Formula & Space group & System & Functional & Result & experimental value \\
\hline
B33 ZrNi & Cmcm & - & rVV10 & ΔE$_{f}$ -0.47 eV atom⁻¹ & formation enthalpy = -101 kJ/mol (give or take 0.016, by direct synthesis calorimetry) \\
tetragonal Na3PS4 & P-421c & - & LDA & unit cell dimension a 6.761 angstrom; c-axis lattice parameter 6.891 angstrom & a = 6.952, c = 7.076 Å (tetragonal) \\
cubic ZrC & - & - & LDA & longitudinal sound speed 8.39 km/s; S-wave velocity V$_{S}$ 5.07 km/s; Debye temperature (Θ$_{D}$) 718 K & longitudinal speed of sound = 8.24 km/s (298 K), Debye temperature = 690 K (NaCl type, from elastic constants) \\
Ni$_{3}$(BO$_{3}$)$_{2}$ kotoite & - & - & PBEsol & electronic contribution to the dielectric constant 7.43 & - \\
orthorhombic PdSe2 & Pbca & - & r2SCAN+rVV10 & ΔE$_{f}$ -0.31 eV atom⁻¹ & - \\
Ag$_{2}$Nb(S$_{2}$)(P$_{2}$S$_{6}$) & Pnma & on the r2SCAN structure & G₀W₀@r2SCAN, plus r2SCAN's shift by spin-orbit coupling & calculated lowest direct bandgap 2.93 eV & - \\
B4C & Cm & - & optB86b-vdW & shear modulus (isotropic average) 197 GPa; polycrystalline elastic modulus E 464 GPa; isotropic Poisson ratio ν 0.175 & B4C (R-3m): shear modulus = 183 GPa (ceramic, sintered and HIPed, porosity below 0.5%, 22.5 mass% C (slight carbon excess)), Young's modulus = 450 GPa, Poisson's ratio = 0.18 (typical polycrystalline ceramic, density 2.52 g/cm3) \\
tetragonal CsO$_{2}$ & - & - & r²SCAN & atomisation energy per atom 3.04 eV atom⁻¹ & - \\
chrysoberyl (BeAl$_{2}$O$_{4}$) & - & - & HSE06 & calculated lowest direct bandgap 8.38 eV & band gap = 9.0 eV (chrysoberyl, single crystal) \\
CsVO$_{3}$ & Pbcm & on the r2SCAN structure & LC-ωPBE & calculated lowest direct bandgap 10.35 eV & - \\
monoclinic NaSbS$_{2}$ & C2/c & - & optB88-vdW & ΔE$_{f}$ -0.78 eV atom⁻¹ & - \\
Tl2Te3 & Cc & - & BEEF-vdW & ΔE$_{f}$ -0.19 eV atom⁻¹ & Tl2Te3 (C2/c): formation enthalpy = -90.2 kJ/mol (at 298 K, by electromotive force measurements) \\